PBEsol gives bismuth dioxide (I4₁/amd, no. 141) a volume of 18 A^3/atom. When BiO2 (P21/m) is measured, the volume is 23.80 Å³/atom (298 K, diffraction).

r²SCAN predicts that GeSi₅ (Imm2, no. 44) (under +3.6% shear between [100] and [001]) has a mean nearest-neighbor separation of 2.347 Å, a shortest bond length from Ge to its first coordination sphere of 2.373 Å and a largest Ge–ligand distance in the first coordination shell of 2.411 Å.

HSE06 predicts that LaScAl2O6 (P-3m1) has a calculated minimum direct energy gap of 5.440 eV.

PBE gives lithium tetrafluoroaluminate (R-3m, no. 166) (remark: doubtful) a c of 15.94 Å.

rev-vdW-DF2 predicts that ordered W₀.₂₅Mo₀.₇₅Te₂ (Pmm2, no. 25) ((010) plane strained biaxially by +1%) has a volume of 26 A^3/atom.

PBE0 predicts that Al₃AsPSb (P3m1, no. 156) (uniaxial strain ε = +1% along [11-20]) has a calculated minimum direct energy gap of 1.863 eV.

r²SCAN predicts that cesium silver antimony bromide double perovskite has a calculated band-gap energy of 1.1 eV. When Cs2AgSbBr6 (Fm-3m) is measured, the band gap is 1.64 eV (double perovskite, indirect).

HSE06@PBE predicts that Al₄MgO₈Zn (F-43m, no. 216) (at p = 5 GPa) has a calculated minimum direct energy gap of 6.380 eV.

PBEsol gives Co₃Nb (Pm-3m, no. 221) (same cell size and shape as NbIr₃) a density of states within about 0.2 eV of the Fermi energy of 1.041 states/eV per atom, a Fermi velocity averaged over the Fermi surface of 2.063 10⁵ m/s, an electron spin polarization in an energy window around EF of -89.97 %, a modulus of rigidity (Hill average) of 51.16 GPa, an E_VRH of 123.3 GPa and an elastic stiffness c11 of 108.9 GPa.

WC predicts that Hg₆S₂Se₃Te (P3m1, no. 156) has a calculated band-gap energy of 0.0 eV.

GW (G0W0@PBE) predicts that BeLa₃PS₄ (P-43m, no. 215) has a calculated minimum direct energy gap of 2.296 eV.

PBEsol predicts that CsNaSe (F-43m, no. 216) has an E_form of -0.9 eV atom⁻¹.

r²SCAN predicts that ordered SnS₁.₅Se₀.₅ (Imm2, no. 44) ((001) plane strained biaxially by +0.75%) has a volume of 25 A^3/atom.

PET-OMat-S (machine-learned potential) gives K₂PtSSe (Pmmm, no. 47) ((001) plane strained biaxially by -0.8%) (remark: without LO-TO splitting) a highest optical phonon frequency at Γ of 326 cm⁻¹.

PBE gives CoFeNi₂ (Pmm2, no. 25) (uniaxial strain ε = +1% along [001]) a cell parameter a of 2.506 Å, a cell length b of 3.492 Å, a c of 5.127 Å, a mass per unit volume of 8.593 g/cc, a mean nearest-neighbor separation of 2.485 Å and a shortest bond length from Ni to its first coordination sphere of 2.470 Å.

PBE gives ordered Ga₁.₅Al₀.₅O₃ (R3, no. 146) a calculated band-gap energy of 3.3 eV. Experiment gives Ga1.5Al0.5O3 (alloy, monoclinic beta, C2/m) a band gap of 5.15 eV (film, XPS energy loss onset).

LAK predicts that AsBr₆Cs₂Rb (Fm-3m, no. 225) ((001) plane strained biaxially by +1.5%) has an effective mass of electrons of 0.52 mₑ.

WC predicts that Cs₂NbO₆Ta (Pmm2, no. 25) ((001) plane strained biaxially by -3.6%) has an E_strain of 26.56 meV per atom and a direction-averaged in-plane stress σip (positive for tension) of -6.831 GPa.

LDA gives CuO₂Sn (P4/nmm, no. 129) a volume of 14 A^3/atom.

PBEsol predicts that Fe₃Pd (P-3m1, no. 164) has a mass per unit volume of 9.149 g/cc, a mean nearest-neighbor separation of 2.567 Å, a cell parameter a of 2.605 Å, a c of 33.85 Å and a mean bond length between the Fe site and its 12 nearest neighbours of 2.586 Å.

MACE-MPA-0 (machine-learned potential) predicts that CdH₂O₄Ti (Pm, no. 6) (remark: without LO-TO splitting) has a highest optical phonon frequency at Γ of 3237 cm⁻¹.

PBEsol predicts that Fe5Co2 (Fmmm) (+1.6% biaxial strain in the (001) plane) has a largest Fe–ligand distance in the first coordination shell of 2.461 Å and a (001) out-of-plane strain of -1.173 %.

PET-OMat-S+D3(BJ) (machine-learned potential) gives GaIn₃Se₃Te (P3m1, no. 156) (remark: without LO-TO splitting) a highest optical phonon frequency at Γ of 250 cm⁻¹.

GFN1-xTB (tight binding) predicts that GeN₄Si₂ (P2₁/m, no. 11) ((001) plane strained biaxially by -2.4%) has a calculated minimum direct energy gap of 3.993 eV.

PBEsol gives F₈MnNi₃ (P2/m, no. 10) a magnetic moment per atom of 0.2 μ_B/atom.

GW (G0W0@PBE) predicts that AlGa₂InO₆ (R3, no. 146) (uniaxial strain ε = +3% along [0001]) has a calculated minimum direct energy gap of 4.340 eV.

PBE+rVV10L predicts that BrCsITl (P4/mmm, no. 123) has a calculated band-gap energy of 2.7 eV.

PBE+U predicts that F₅MnPtRb (Imma, no. 74) has a volume of 17 A^3/atom.

PBEsol predicts that B2 MgAu (Pm-3m) has a volume of 17 A^3/atom. When it is measured, the volume is 17.48 Å³/atom (diffraction).

PBE predicts that a freestanding sheet of ordered In₀.₅Ga₀.₅Se (uniaxial ΔL/L0 = +1.6% along the in-plane direction orthogonal to a shortest lattice vector) (remark: doubtful) has an ionization potential of 5.8 eV.

PBE+D3(BJ) gives 3R-gallium selenide a lowest zone-center optical phonon frequency (negative if imaginary) of 53.56 cm⁻¹.

PBE gives MoCrNi2 (P4/mmm) (remark: doubtful) a cell parameter a of 2.551 Å, a c of 7.507 Å, a mass per unit volume of 9.020 g/cc, a mean nearest-neighbor separation of 2.519 Å, a shortest bond length from Mo to its first coordination sphere of 2.551 Å and a largest Mo–ligand distance in the first coordination shell of 2.701 Å.